Computed values

compound  space group  case  method  volume [Å³/atom]  experiment
Ru<sub>6</sub>NbAl  P4/mmm  ε<sub>biax</sub> = +1.2% in the (001) plane  PBEsol  14.0  -
BeMgSe<sub>2</sub>  P6<sub>3</sub>mc  -  PBE  22.0  -
CaCu5-type lanthanum pentanickel  -  ε<sub>biax</sub> = +1.6% in the (0001) plane  PET-OMat-S (machine-learned potential)  14.5  unstrained LaNi5 (P6/mmm): volume = 14.42 Å³/atom (diffraction)
NiCoSi<sub>4</sub>  R-3m  ε<sub>biax</sub> = +3% in the (10-10) plane  PET-MAD-S 1.6 (machine-learned potential)  13.2  -
hexagonal tungsten trioxide  P6/mmm  at 8 GPa  PBE  14.4  WO3 (P6/mmm) at ambient pressure: volume = 14.99 Å³/atom (diffraction)
Na2SiO3  Cmc21  -  PBEsol  12.9  volume = 12.58 Å³/atom (diffraction)
ordered Hf<sub>0.5</sub>Ti<sub>0.5</sub>O<sub>2</sub>  I-4m2  -  LDA  12.3  -
MgPb2S2Se  Imm2  +1% biaxial strain in the (100) plane  PBE  25.5  -
AuPt  P-6m2  uniaxial [0001] strain of -0.5%  MS2  15.8  -
Sc3GaAlN5  Cm  -  PBEsol  10.3  -
CsCl-type RhIn  Pm-3m  -  PBEsol  16.2  volume = 16.32 Å³/atom (diffraction)
In<sub>3</sub>Ni<sub>2</sub>  P-3m1  -  PBE  18.4  volume = 17.65 Å³/atom (diffraction)